Calculated properties

compound	symmetry	system	functional	remark	result	experiment
PrAl2Si2	P-3m1	(10-11) surface, 6.4 Å film	DFT (PBEsol)	-	spin polarization P close to the Fermi level 79.55 %; largest local magnetic moment (spin contribution) 2.126 Bohr magnetons	-
Ti3CoS6	No. 148	neutral Co antisite on the S site (CoS), 30-atom supercell	r2SCAN+rVV10	-	spin polarization P close to the Fermi level -24.49 %; net spin magnetic moment per cell 5.853 Bohr magnetons; largest local magnetic moment (spin contribution) 2.060 Bohr magnetons	-
SrFe2OS2	No. 59	Ga atom occupying a Fe lattice site (GaFe), 12.5% Ga doping	r2SCAN meta-GGA	not the ground state	spin polarization P close to the Fermi level -99.80 %; net spin magnetic moment per cell 27 Bohr magnetons; largest local magnetic moment (spin contribution) 3.280 Bohr magnetons	-
Ca6FeN5	No. 193	neutral Fe antisite on the Ca site (FeCa), 24-atom supercell	r2SCAN meta-GGA	-	spin polarization P close to the Fermi level 92.32 %; net spin magnetic moment per cell 10 Bohr magnetons; largest local magnetic moment (spin contribution) 3.122 Bohr magnetons	-
ZrV2Te6	-	P atom occupying a Te lattice site (P_Te) (next to 2 V and 1 Zr) in a sheet, 1 out of 18	HSE06 hybrid DFT	doubtful	spin polarization P close to the Fermi level 15.97 %; net spin magnetic moment per cell 7.134 Bohr magnetons	-
Mn3Ni2	No. 123	(110) surface plane, thickness t = 7.8 Å	r2SCAN meta-GGA	doubtful	spin polarization P close to the Fermi level -39.52 %	-
ferberite (FeWO4)	-	-	r2SCAN meta-GGA	-	spin polarization P close to the Fermi level -95.19 %; largest local magnetic moment (spin contribution) 3.546 Bohr magnetons	ordered moment 4.75 μB (for Fe, 30 K, neutron powder diffraction)
MnCoB2	No. 26	(010) surface plane, thickness t = 4.0 Å	r2SCAN meta-GGA	doubtful	spin polarization P close to the Fermi level -5.65 %	-
Hf2MnO3	No. 190	-	HSE03	doubtful	spin polarization P close to the Fermi level 52.13 %	-
La2CrGa6	No. 225	-	HSE06 hybrid DFT	not the ground state	spin polarization P close to the Fermi level -14.32 %; largest local magnetic moment (spin contribution) 3.628 Bohr magnetons	-
CePdIn4	No. 63	-	r2SCAN meta-GGA	doubtful: differences from other cells or methods may come from unequal k-meshes, smearings or other settings	spin polarization P close to the Fermi level 37.48 %	-
Sr3MnFeO7	No. 107	-	DFT (PBEsol)	doubtful	spin polarization P close to the Fermi level -29.99 %	-
Pt3Ni5	No. 123	(110) surface plane, thickness t = 3.8 Å	r2SCAN meta-GGA	-	spin polarization P close to the Fermi level -65.28 %; largest local magnetic moment (spin contribution) 1.165 Bohr magnetons	-
Fe4CoPt2Ni	No. 99	(110) surface plane, thickness t = 9.4 Å	r2SCAN meta-GGA	doubtful	spin polarization P close to the Fermi level -56.68 %	-
CoCu2Al4	No. 166	(11-20) surface plane, thickness t = 4.1 Å	DFT (PBEsol)	-	spin polarization P close to the Fermi level -15.83 %; largest local magnetic moment (spin contribution) 1.429 Bohr magnetons	-
Mg7TiH16	Fm-3m	neutral Ti interstitial, 24-atom cell	rMS-RPBEl	doubtful	spin polarization P close to the Fermi level 21.32 %	-